{"formula": "antifluorite Rb2O", "sg": "Fm-3m", "xc": "MACE-MPA-0 (a learned potential that was trained on PBE), at its own relaxed structure and not DFT's", "volume [Å³ per atom]": 26.5, "measured": "volume 25.52 Å³/atom (diffraction)"}
{"formula": "NaCl-type lithium hydride", "xc": "HSE06+D3", "volume [Å³ per atom]": 7.1, "measured": "volume 8.16 Å³/atom (diffraction)"}
{"formula": "tetragonal BaTiO3", "sg": "P4mm", "xc": "PBE", "volume [Å³ per atom]": 13.3, "measured": "volume 12.85 Å³/atom (diffraction)"}
{"formula": "metallic silver (Ag)", "sg": "Fm-3m", "xc": "rev-vdW-DF2", "volume [Å³ per atom]": 17.3, "measured": "volume 17.05 Å³/atom (293 K, diffraction)"}
{"formula": "LiBaB₉O₁₅", "sg": "R-3c", "xc": "r2SCANh", "volume [Å³ per atom]": 11.4, "measured": "volume 11.37 Å³/atom (293 K, diffraction)"}
{"formula": "Cr₃B₄", "sg": "Immm", "xc": "PBE", "volume [Å³ per atom]": 8.0, "measured": "volume 8.20 Å³/atom (diffraction)"}
{"formula": "Cs2HfF6", "sg": "P-3m1", "xc": "LAK", "volume [Å³ per atom]": 19.1, "measured": "volume 19.65 Å³/atom (diffraction)"}
{"formula": "chalcopyrite AISe", "sg": "I-42d", "xc": "r2SCAN+rVV10", "volume [Å³ per atom]": 27.6, "measured": "volume 27.27 Å³/atom (diffraction)"}
{"formula": "α-anhydrous beryllium sulfate", "xc": "MS2", "volume [Å³ per atom]": 11.6, "measured": "volume 11.59 Å³/atom (diffraction)"}
{"formula": "chalcopyrite copper aluminum selenide", "sg": "I-42d", "xc": "HSE06+D3", "volume [Å³ per atom]": 21.0, "measured": "volume 21.54 Å³/atom (diffraction)"}
{"formula": "sulvanite-type copper niobium sulfide", "xc": "PBEsol", "volume [Å³ per atom]": 20.0, "measured": "volume 20.80 Å³/atom (294 K, diffraction)"}
{"formula": "α-ZrPt", "xc": "r2SCAN+rVV10", "volume [Å³ per atom]": 18.9, "measured": "ZrPt (Pm-3m): volume 18.13 Å³/atom (diffraction)"}
{"formula": "EuZn₂P₂", "sg": "P-3m1", "xc": "LDA", "volume [Å³ per atom]": 18.2}
{"formula": "CaZn₂P₂", "sg": "P-3m1", "xc": "r2SCAN0", "volume [Å³ per atom]": 19.1, "measured": "volume 19.31 Å³/atom (diffraction)"}
{"formula": "defect chalcopyrite HgGa2Se4", "sg": "I-4", "xc": "vdW-DF-cx", "volume [Å³ per atom]": 25.4}
{"formula": "Yb₂Ni₁₂P₇", "sg": "P-6", "xc": "r2SCANh", "volume [Å³ per atom]": 12.0, "measured": "volume 12.36 Å³/atom (diffraction)"}